Calculations on TaVN₂ in Pmm2 (-1% [100] uniaxial strain) with PBE yield a longest N–neighbour distance in the first coordination sphere of 2.176 angstrom and a mean lateral strain ε_lat of 0.154 %.
Calculations on CsKNiF6 in F-43m with PBE yield a K0 of 16 GPa.
With PBE, we obtain for GeSiN₂O in Cc an effective mass of electrons of 0.43 m_0.
With LDA, we obtain for MgCuO₂ in P-6m2 (ε_biax = -1% in the (0001) plane) a DOS within ~0.2 eV of EF of 0.432 states/eV per atom, a mean Fermi speed of 3.182 10⁵ m/s, a ΔE vs. the undeformed cell of 1.810 meV atom⁻¹ and a half-trace of the in-plane stress tensor (compression negative) of -2.772 GPa.
With r2SCAN, we obtain for GaAlBi2 in P3m1 (on the lattice of GaAlSb2) a computed bandgap energy of 0.0 eV.
Calculations on Na₄HgAs₂ in R-3m with PET-OMat-S (machine-learned potential) yield a single-crystal elastic constant C44 of 6.47 GPa, a polycrystalline Poisson's ratio ν (Hill average) of 0.267, a polycrystalline P-wave velocity of 3.161 km s⁻¹, a vt (polycrystal) of 1.783 km s⁻¹ and an elastic-constant Debye temperature TD of 192.3 K.
With GFN1-xTB (tight binding), we obtain for wurtzite GeC (initial structure: wurtzite) a polycrystalline P-wave velocity of 7.349 km s⁻¹, a vt (polycrystal) of 4.394 km s⁻¹ and an elastic-constant Debye temperature TD of 624.9 K.
With PBE, we obtain for ScSr₂TaO₆ in Pmm2 (+1% [100] uniaxial strain) a unit cell dimension a of 4.108 angstrom, a b-axis lattice constant of 8.210 angstrom, a c lattice constant of 4.066 angstrom, a ρ_calc of 6.021 g/cm3, an average nearest-neighbor distance ⟨dNN⟩ of 2.141 angstrom and a shortest Ta–neighbor distance in the first coordination shell of 1.955 angstrom.
Calculations on Bi₅SbSe₆ in P3m1 with PET-OMat-S (machine-learned potential) (remark: doubtful: it includes the strain energy of another functional's geometry) yield a formation energy of -0.3 eV/atom.
Calculations on Au₂Sn in P6₃/mmc with r2SCAN yield a DOS within ~0.2 eV of EF of 0.332 states/eV per atom.
With revPBE, we obtain for an isolated sheet of P (isotropic in-plane strain of -1.6%) (remark: without LO-TO splitting) a highest phonon wavenumber at q = 0 (without LO–TO splitting) of 468 1/cm.
Calculations on GaAlO₃ in R3c (ε_biax = -1% in the (0001) plane) with HSE06@PBE yield a computed minimum direct band gap of 6.220 eV. When GaAlO3 (alloy, R-3c) is measured, the band gap is 6.45 eV (film, XPS energy-loss onset).